Computed values

Formula	Symmetry	System	Theory	Remark	Magnetic moment [μB/atom]	lab value
WCo2	#227	-	TM	-	0.46	-
CoPd4Ni2Ag	#99	-	r2SCAN	-	0.61	-
WNi7	#225	-	PBEsol	doubtful	0.00	-
L21 Co2FeIn	-	-	HSE06	-	1.69	-
MnB2GeO6	#148	ferromagnetically ordered	PBEsol+U	-	0.50	-
Fe2CoGe	#123	-	HSE06	-	2.01	Fe2CoGe (F-43m): saturation moment per atom 1.35 μB (polycrystal, 5 K, SQUID magnetometry at 5 T)
Pd3Co2	#65	120° spiral magnetic order	HSE06	-	0.00	-
MgMnSe2	#123	under 5 GPa pressure	PBEsol	not the ground state	1.11	-